Task: estimate the r²SCAN-L result for Zr$_3$B$_4$ (Immm).
Answer: atomic volume 12.1 Å³/atom

Task: estimate the DFT-r2SCAN result for MgAgSeSO6 (Cm).
Answer: atomic volume 14.2 Å³/atom

Task: estimate the DFT-r2SCAN result for ordered MgS$_{0.5}$Se$_{0.25}$Te$_{0.25}$ (P4mm).
Answer: atomic volume 20.9 Å³/atom

Q: What does optB88-vdW give for Zn$_2$TiSi (P4/mmm)?
A: The atomic volume is 14.4 Å³/atom.

Task: estimate the PET-OMat-S (machine-learned potential) result for InPd$_6$Ta (P4/mmm).
Answer: atomic volume 16.0 Å³/atom

Q: What does LC-ωPBE give for Sc$_2$O$_2$Se (P$\bar{3}$m1) (uniaxial [0001] strain of -2%)?
A: The atomic volume is 14.1 Å³/atom.

Q: What does PET-OMAD-S (machine-learned potential) give for ZrMo2AlN4 (P3m1)?
A: The atomic volume is 12.1 Å³/atom.

Task: estimate the DFT-r2SCAN result for AuTi$_3$ (P4/mmm).
Answer: atomic volume 17.0 Å³/atom
In experiments on AuTi3 (Pm-3m), the volume is 17.83 Å³/atom (diffraction).

Q: What does DFT-r2SCAN give for ordered CoNiAs$_{0.25}$P$_{0.75}$ (I4mm) (under 10 GPa)?
A: The atomic volume is 10.8 Å³/atom.

Task: estimate the DFT (LDA) result for 10H-zinc sulfide (-2.4% biaxial strain parallel to (0001)).
Answer: atomic volume 18.1 Å³/atom
Experimentally, unstrained ZnS (10-layer polytype, P63mc) has a volume of 19.76 Å³/atom (diffraction).

Q: What does MACE-MPA-0 (machine-learned potential) give for AgCo$_3$C (Pm$\bar{3}$m)?
A: The atomic volume is 11.0 Å³/atom.

Q: What does SG4 give for Al$_3$IrCa (I4mm)?
A: The atomic volume is 19.3 Å³/atom.

Q: What does HSE06+D3(BJ) give for CaFCl (R-3m)?
A: The atomic volume is 19.8 Å³/atom.
As measured, CaFCl (P4/nmm) has a volume of 17.23 Å³/atom (diffraction).

Q: What does PET-OMat-S (machine-learned potential) give for Al$_2$IrTi (Cmmm)?
A: The atomic volume is 15.1 Å³/atom.

Task: estimate the r²SCAN+SOC result for Sr4Ir2Pt2CN3 (Fmmm).
Answer: atomic volume 18.9 Å³/atom

Q: What does r²SCAN+D3(BJ) give for CdLi$_2$SiSe$_4$ (I$\bar{4}$)?
A: The atomic volume is 23.7 Å³/atom.